Within rSCAN, Pt₆Si₂Ti (P6̄) is found to have a DOS near EF (about ±0.2 eV) of 0.212 states/eV per atom. zinc-blende Si₀.₅Ge₀.₅ (-0.75% equibiaxial strain in (001)) was studied in Tersoff (force field), where its mean atomic volume equals 21 Å³/atom. Within DFT-PBE, Ga₂Hf₂InN₅ (R3̄m) is found to have a mean atomic volume of 12 Å³/atom. Measurements on unstrained LiInTe2 (chalcopyrite, I-42d) find a band gap of 1.46 eV. Within DFT-PBE, LiInTe₂ (lithium indium telluride) (R3m) (-1% equibiaxial strain in (0001)) is found to have a calculated E_gap of 0.2 eV. Within DFT-PBE, Heusler FeCo2Ge (Fm-3m) is found to have a mean atomic volume of 12 Å³/atom. AlC₂Cr₄Sn (P6̄m2) was studied in PET-OMat-S (machine-learned potential), where its mean atomic volume equals 12 Å³/atom. A 2D slab of GaS₃Sc was studied in PBE+D3(BJ), where its nearest-neighbor distance averaged over all atoms equals 2.346 Å, its distance between the outermost atomic planes equals 5.946 Å, its lattice constant a equals 3.513 Å, its cell parameter along the b axis equals 14.25 Å and its avg. NN distance at the Ga site (3 neighbors) equals 2.341 Å. Within DFT (r2SCAN), C₇Si₅ (Cm) (+1% equibiaxial strain in (010)) is found to have a DOS near EF (about ±0.4 eV) of 0.089 states/eV per atom, an E_strain of 2.670 meV per atom and a mean biaxial stress (tension positive) of 3.878 GPa. As measured, LiF (Fm-3m) has a band gap of 13.6 eV (direct, at zone centre). Within GW (G0W0 from PBE), rock-salt lithium fluoride is found to have a calculated E_gap of 13.3 eV. Hf₂O₈SnTi (Immm) was studied in SevenNet-l3i5 (machine-learned potential), where its mean atomic volume equals 12 Å³/atom. Within DFT-PBE, ordered Sn₀.₂₅Si₀.₇₅O₂ (Pmm2) (under uniaxial strain of -1% in the [001] direction) is found to have a mean atomic volume of 9 Å³/atom. In experiments on AgGaO2 (delafossite, R-3m), the bulk modulus is 172 GPa (powder, high-pressure X-ray diffraction). Within DFT-PBEsol, AgGaO₂ (silver gallium oxide) (R3̄m) (constrained to the AgInO₂ lattice) is found to have a bulk modulus B of 53 GPa. GeMnPt (P4₂/mmc) was studied in DFT-PBEsol, where its DOS near EF (about ±0.2 eV) equals 0.484 states/eV per atom, its spin polarisation near the Fermi level equals -10.00 % and its maximum spin magnetic moment on a single atom equals 3.728 Bohr magnetons. Within DFT-PBEsol, YRh5 (P6/mmm) is found to have a DOS near EF (about ±0.2 eV) of 1.245 states/eV per atom. Within mBJ, ordered Sn₀.₅Si₀.₅O₂ (C2/m) is found to have an electron effective mass m* of 0.37 m_e. Measurements on unstrained TiO2 (anatase, I41/amd) find a band gap of 3.18 eV. anatase titanium dioxide (+1.5% shear deformation between [110] and [001]) was studied in GW (G0W0 from PBE), where its calculated E_gap equals 3.6 eV. Within DFT-PBEsol, CsCuCl3 (C2221) (-0.5% biaxial strain in the (001) plane) is found to have a hole effective mass (harmonic mean over directions) of 2.044 m_e, an E_strain of 0.265 meV per atom and a mean biaxial stress (tension positive) of -0.190 GPa. Within WC, BiGaGeTe₄ (I4̄m2) is found to have a ΔEf of 0.0 eV atom⁻¹. Within PBE+D3(BJ), AgAsO₂ (P4mm) (constrained to the AgSbO₂ lattice) (remark: doubtful) is found to have a DOS near EF (about ±0.2 eV) of 0.151 states/eV per atom. Ag3Cu3Sn2 (Pmm2) (+1.5% biaxial strain in the (001) plane) was studied in DFT (r2SCAN), where its DOS near EF (about ±0.2 eV) equals 0.237 states/eV per atom. AgTi (Pm3̄m) was studied in DFT-PBE (remark: without LO-TO splitting), where its highest Γ-point phonon frequency equals 170 cm⁻¹. Within PET-OMAD-S (machine-learned potential), ordered LiCl₀.₈Br₀.₂ (I4/mmm) (16 GPa) is found to have a mean atomic volume of 13 Å³/atom. Within hybrid DFT (HSE06), ordered W₀.₅Mo₀.₅STe (P3m1) is found to have a calculated minimum vertical band gap of 1.574 eV. ordered In₀.₅Al₀.₅As₀.₅P₀.₅ (Pmm2) (under uniaxial strain of -1% in the [100] direction) was studied in DFT-PBE, where its E_strain equals 0.745 meV per atom and its longitudinal stress in uniaxial tension (+) or compression (−) equals -0.959 GPa. In experiments on MgS (Fm-3m), the static permittivity is 11 (rock salt). rock-salt magnesium sulfide was studied in DFT-PBE, where its static relative permittivity equals 16. Within EAM (force field), Mo₂W₅ (Fmmm) is found to have a mean atomic volume of 16 Å³/atom. KLaO₆Zr₂ (I4̄2m) (3 GPa) was studied in MACE-MPA-0 (machine-learned potential), where its mean atomic volume equals 14 Å³/atom. Within DFT-PBE, GeSb2Te4 (R-3m) (+0.5% biaxial strain in the (10-10) plane) is found to have a mean atomic volume of 31 Å³/atom. Within DFT-PBE, ordered SrHf₀.₅Ti₀.₅O₃ (P4/mmm) (remark: doubtful) is found to have a hole effective mass (harmonic mean over directions) of 1.218 m_e. VCl₂ (vanadium(II) chloride) (C2/m) (-1% equibiaxial strain in (001)) was studied in PET-OMat-S+D3(BJ) (machine-learned potential) (remark: doubtful: it relaxed to a cell whose proportions differ from the given one's by over 8%), where its E_strain equals 0.964 meV per atom and its mean biaxial stress (tension positive) equals -0.795 GPa. In the lab, ScNbO4 (monoclinic wolframite-type, P2/c) shows a band gap of 4.8 eV (powder, UV-vis diffuse reflectance). Within GW (G0W0 from PBE), ScNbO4 (P-4m2) is found to have a calculated minimum vertical band gap of 3.216 eV. Within DFT-PBE, AuCuIn (F4̄3m) is found to have a DOS near EF (about ±0.2 eV) of 0.395 states/eV per atom.